PET-OMat-S (machine-learned potential) predicts that tetragonal CaFeMnGe2 (space group I-4m2) has a volume of 17 Å³ per atom.
r2SCAN+SOC gives orthorhombic V2Ag (space group Fmmm) a volume of 15 Å³ per atom.
PET-MAD-S 1.6 (machine-learned potential) gives trigonal SbGa3N2As2 (space group P3m1) (remark: doubtful: this method may have relaxed the cell to another structure than the given one) a volume of 18 Å³ per atom.
r2SCAN predicts that trigonal HgAlSI (space group P3m1) has a volume of 30 Å³ per atom.
HSE06 predicts that monoclinic TaNS (space group C2/m) has a volume of 20 Å³ per atom.
LAK predicts that tetragonal BeCdSe2 (space group P-4m2) has a volume of 23 Å³ per atom.
When TiO2 (I41/amd) is measured, the volume is 11.17 Å³/atom (diffraction). GFN1-xTB (tight binding) gives anatase titanium dioxide (space group I4_1/amd) a volume of 10 Å³ per atom.
r2SCAN+D3(BJ)-ATM gives tetragonal TaAg2Cu3 (space group P4mm) (at 16 GPa) a volume of 13 Å³ per atom.